## NpMn2Si2 [P4/mmm]
DFT (PBEsol) results
volume: 14.8 Å³ per atom

## Ca4MgTe5 [R-3m], external pressure of 3 GPa
HSE06 hybrid DFT results
volume: 29.2 Å³ per atom

## UAu2Sn [R-3m]
CHGNet 0.3.0 (machine-learned potential) results
volume: 22.4 Å³ per atom
expt.: UAu2Sn (Fm-3m): volume 21.10 Å³/atom (diffraction)

## LaYNi2Ge4 [Amm2]
PBEsol+DMFT results
largest lasting moment of a d shell in the paramagnet: 0.047 μB
largest instantaneous moment of a d shell: 0.986 μB
mass enhancement of the quasiparticles: 1.099

## Sn4S6TeSe [Pm]
r2SCAN+D3(BJ) results
mean distance from the Sn site to its 6 nearest neighbours: 2.704 Å

## K2GaH5 [P4/mmm]
DFT (PBEsol) results
remark: doubtful: two programs disagree under PBEsol; without LO-TO splitting
highest zone-center phonon frequency: 1461 cm⁻¹

## Sc4Pt3In [R-3m]
AM05 results
remark: doubtful: it includes the strain energy of another functional's geometry
formation energy: -0.98 eV per atom

## Pb4CdS3Se2 [I4/mmm]
MACE-MPA-0 (machine-learned potential) results
formation energy: -0.52 eV per atom

## PbTeWO6 [P3]
r2SCAN meta-GGA results
density: 7.453 g/cm³
lattice constant a: 5.634 Å
lattice constant c: 4.981 Å
mean distance from the Pb site to its 6 nearest neighbours: 2.608 Å

## PdCd [Pm-3m]
HSE06 hybrid DFT results
volume: 17.2 Å³ per atom
expt.: PdCd (P4/mmm): volume 16.64 Å³/atom (diffraction)

## PdAuIn2 [P-3m1]
TM results
density of states within about 0.2 eV of the Fermi level: 0.419 states/eV per atom
mean Fermi velocity: 9.355 10⁵ m/s

## Ca2SrCuO4 [Cmmm], on the lattice of Ca2CdCuO4
DFT (PBEsol) results
density of states within about 0.2 eV of the Fermi level: 0.158 states/eV per atom

## Co3Au3Ag2 [Pm], on the lattice of Co3Au3In2
DFT (PBEsol) results
mean distance to the nearest neighbour: 2.662 Å
mean distance from the Ag site to its 12 nearest neighbours: 2.801 Å

## BaMg5Ga2 [Immm]
rMS-RPBEl results
remark: doubtful: it includes the strain energy of another functional's geometry
formation energy: -0.22 eV per atom

## Cd4HgSe2Te3 [R3m], at 1 GPa
r2SCAN meta-GGA results
volume: 32.0 Å³ per atom

## YP [Pm-3m]
rMS-RPBEl results
density of states within about 0.2 eV of the Fermi level: 0.368 states/eV per atom

## SrMgNi2Si2 [P-3m1]
r2SCAN meta-GGA results
formation energy: -0.51 eV per atom

## C10H18 [P21/c]
HSE06+D3 results
lattice constant a: 5.201 Å
lattice constant b: 10.31 Å
lattice constant c: 9.218 Å
density: 1.108 g/cm³
mean distance to the nearest neighbour: 1.096 Å
β of the conventional cell: 123.0 °
expt.: a = 5.264 Å (100 K, synchrotron powder X-ray diffraction, on the paper's own axes)

## TaNbTe [P4mm]
HSE06+D3(BJ) results
lowest optical phonon at the zone centre (negative if imaginary): 45.89 cm⁻¹

## HAlTeO5 [C2/c]
DFT (PBEsol) results
remark: doubtful
hole mass (harmonic mean over directions): 3.462 m_e

## Ni3Ag6InSb [Cm], uniaxial strain ∥ [010]: -0.5%
HSE06 hybrid DFT results
volume: 16.3 Å³ per atom

## Ga3PAsSb [P3m1], uniaxial strain ∥ [0001]: -1%
r2SCAN meta-GGA results
energy relative to the unstrained cell: 1.043 meV/atom
uniaxial stress, positive in tension: -1.355 GPa

## Au4In [I4/m]
DFT (PBEsol) results
density of states within about 0.2 eV of the Fermi level: 0.294 states/eV per atom
shear modulus (Hill average): 22.03 GPa
Young's modulus (Hill average): 62.95 GPa
elastic constant C11: 166.8 GPa
elastic constant C12: 130.2 GPa
elastic constant C13: 140.9 GPa

## GaAlN2 [Cm], -0.8% biaxial strain in the (001) plane
DFT-LDA results
mean electron effective mass: 0.26 electron masses

## BaCr2O5 [Pmmn], +4.5% uniaxial strain along [001]
DFT (PBEsol) results
remark: doubtful: the result may have an error that comes from the set-up or the analysis
largest spin moment on one atom: 1.479 μB

## V2Pt2Se5Te3 [P3m1], ferromagnetically ordered
HSE12s results
largest spin moment on one atom: 2.235 μB

## CaCrCl6 [R-3]
HSE06 hybrid DFT results
shear modulus (Hill average): 11.83 GPa
Young's modulus (Hill average): 29.49 GPa
elastic constant C11: 31.73 GPa
elastic constant C12: 6.84 GPa
elastic constant C13: 14.91 GPa
elastic constant C33: 43.37 GPa

## cubic Laves phase uranium dialuminide
MACE-MPA-0 (machine-learned potential) results
remark: without LO-TO splitting
highest zone-center phonon frequency: 390 cm⁻¹

## SnGe4Te5 [Cm], +1% uniaxial strain along [100]
DFT (PBEsol) results
remark: doubtful
hole mass (harmonic mean over directions): 0.081 m_e

## LiHg2InSe2S2 [P-4], +2% isotropic strain within the (001) plane
r2SCAN meta-GGA results
hole mass (harmonic mean over directions): 0.351 m_e
energy relative to the unstrained cell: 2.515 meV/atom
mean in-plane stress, positive in tension: 0.831 GPa

## Mg4Cd4S7Se [P3m1]
HSE06 hybrid DFT results
mean electron effective mass: 0.22 electron masses

## CrRu2Pt6 [C2/m]
DFT (PBEsol) results
remark: not the ground state
volume: 14.3 Å³ per atom